DFT results

crystal & symmetry & case & method & remark & result & observed \\
\hline
ZnCdAl2Ga2O8 & C2/m & - & GGA-PBEsol & - & volume 10.5 Å³/atom & - \\
RbAgF2 & R-3m & - & PET-MAD-S 1.6+D3(BJ) (machine-learned potential) & - & volume 23.7 Å³/atom & - \\
orthorhombic Mo2Ru2CN & Imm2, #44 & - & HSE06 hybrid DFT & - & calculated band gap 0.00 eV & - \\
rhombohedral La4Mg3Ga & R-3m, #166 & at a pressure of 1 GPa & r2SCAN meta-GGA & - & volume 29.3 Å³/atom & - \\
orthorhombic Ru2CuAg & Pmmm, #47 & lattice fixed to that of Ru2IrAg & optB88-vdW & - & density of states within about 0.2 eV of the Fermi level 1.578 states/eV per atom; mean Fermi velocity 2.461 10⁵ m/s & - \\
rhombohedral BaAuZn2 & R-3m, #166 & lattice fixed to that of BaPdZn2 & TM & - & density of states within about 0.2 eV of the Fermi level 0.700 states/eV per atom; mean Fermi velocity 5.029 10⁵ m/s & - \\
tetragonal calcium magnesium oxide & P4/nmm, #129 & - & HSE06 hybrid DFT & - & density 3.154 g/cm³; mean distance to the nearest neighbour 2.032 Å; lattice constant a 3.739 Å; lattice constant c 7.262 Å; mean distance from the Ca site to its 14 nearest neighbours 2.933 Å & - \\
monoclinic ordered Mg0.25Zn0.75S & C2/m, #12 & lattice fixed to that of MgCd3S4 & HSE06 hybrid DFT & - & calculated smallest direct gap 2.401 eV & Mg0.25Zn0.75S (alloy, P63mc): band gap 3.95 eV (film, 300 K, optical transmission) \\
CaRhAl4Si2 & P4/mmm & - & GGA-PBEsol & - & phonon-limited resistivity at 300 K 26.1 μΩ cm & - \\
monoclinic ordered AlSb0.25P0.75 & P21, #4 & - & GFN1-xTB (tight binding) & - & volume 20.1 Å³/atom & - \\
GeS2 & P3121 & +0.75% biaxial strain in the (0001) plane & HISS & without LO-TO splitting & top optical phonon 441 cm-1 & - \\
tetragonal Hf4VRu & P4/mmm, #123 & - & optPBE-vdW & not the ground state & calculated band gap 0.00 eV & - \\